DFT results

DFT-r2SCAN run on Cr₂NiB₂ (Immm) finished: atomic volume = 9.1 Å3/atom
DFT-r2SCAN run on Tl2Cu3GaSe4 (P42/mcm) finished: atomic volume = 22.1 Å3/atom
DFT-PBE run on K₃MnTe₄Br (I4/mcm) finished: atomic volume = 41.4 Å3/atom
r2SCAN+rVV10 run on HgO₂ (C2/m) finished: atomic volume = 14.2 Å3/atom; vs observed: HgO2 (Pbca): volume 14.62 Å³/atom (diffraction)
DFT-r2SCAN run on PaNiGa (P-62m) finished: atomic volume = 17.3 Å3/atom
r2SCAN+rVV10 run on KBe₂(BO₃)F₂ (R32) finished: atomic volume = 11.2 Å3/atom; vs observed: volume 11.78 Å³/atom (diffraction)
r2SCAN+rVV10 run on Y₂TcO₄ (Cmce) finished: atomic volume = 13.3 Å3/atom
r2SCAN+rVV10 run on PbLuO₂F (P2₁/c) finished: atomic volume = 15.9 Å3/atom
DFT-HSE06 run on BaNb2O6 (Pbam) finished: atomic volume = 13.8 Å3/atom; vs observed: BaNb2O6 (P21/c): volume 13.86 Å³/atom (diffraction)
r2SCAN+U run on LiCo₂TeO₆ (Fdd2) finished: atomic volume = 10.7 Å3/atom
DFT-r2SCAN run on CsSrCl3 (Cmcm) finished: atomic volume = 34.5 Å3/atom
DFT-PBE run on BaSrSm₂Se₄S (Cmc2₁) finished: atomic volume = 30.4 Å3/atom
DFT-HSE06 run on TiSeS2 (P21/m) finished: atomic volume = 21.2 Å3/atom
DFT-r2SCAN run on U₁₁N₉ (C2/m), treated as non-magnetic finished: atomic volume = 14.9 Å3/atom
r2SCAN+rVV10 run on Rb₂LiNbS₄ (Fddd) finished: atomic volume = 28.8 Å3/atom; vs observed: Rb2LiNbS4 (P-1): volume 27.91 Å³/atom (diffraction)
DFT-r2SCAN run on V₂Os₃Si (P3̄m1) finished: atomic volume = 13.2 Å3/atom